LiBiO₃ (lithium bismuthate) [R-3c, rhombohedral], under 4 GPa by HSE06+D3(BJ) -> calculated direct gap Eg,dir 1.955 eV [expt.: LiBiO3 (Pccn) at ambient pressure: optical gap = 1.63 eV (diffuse reflectance)]
ordered PbHf₀.₅Zr₀.₅O₃ [R3m, rhombohedral], +0.5% uniaxial deformation along [11-20] by DFT-PBEsol -> calculated direct gap Eg,dir 2.942 eV
rutile HfO2 [P42/mnm], -3% biaxial strain in the (001) plane by GW (G0W0@PBE) -> calculated direct gap Eg,dir 5.461 eV [expt.: unstrained HfO2 (phase not stated): smallest direct gap = 5.9 eV]
AlSe (aluminium monoselenide), 2D sheet by DFT-PBEsol -> calculated direct gap Eg,dir 2.610 eV
ordered Mg₀.₅Zn₀.₅O [R-3m, rhombohedral], +2% axial strain along [0001] at fixed cross-section by DFT-r2SCAN -> calculated direct gap Eg,dir 2.821 eV [expt.: Mg0.5Zn0.5O (alloy, P63mc): band gap = 4.5 eV (film)]
ScTaO₄ (scandium orthotantalate) [Pc, monoclinic], under 12 GPa by GW (G0W0@PBEsol) -> calculated direct gap Eg,dir 5.183 eV
ordered Ga₂Sb₀.₅P₁.₅As [Cm, monoclinic] by GLLB-SC -> calculated direct gap Eg,dir 0.907 eV
epsilon-iron monosilicide [P2₁3, cubic], -0.5% (111) biaxial strain by DFT-HSE06 (remark: doubtful: the step to a band edge, which was taken from another method's bands, may not hold here) -> calculated direct gap Eg,dir 1.436 eV [expt.: unstrained FeSi (P213): smallest direct gap = 0.08 eV (single crystal, 4.2 K, infrared reflectivity and THz spectroscopy)]